Simulation summary

crystal & symmetry & case & theory & result & measured \\
\hline
KScCuO$_{3}$ & Imm2 & - & SevenNet-0 (machine-learned potential) & lowest q = 0 optical phonon frequency ν$_{opt}$ (minus sign if imaginary) -267.8 cm⁻¹ & - \\
δ′-NbN & - & (0001) biaxial strain, ε = +1% & PET-OMat-S (machine-learned potential) & mean atomic volume 11.1 Å^3/atom & unstrained NbN (P63/mmc): volume 10.55 Å³/atom (diffraction) \\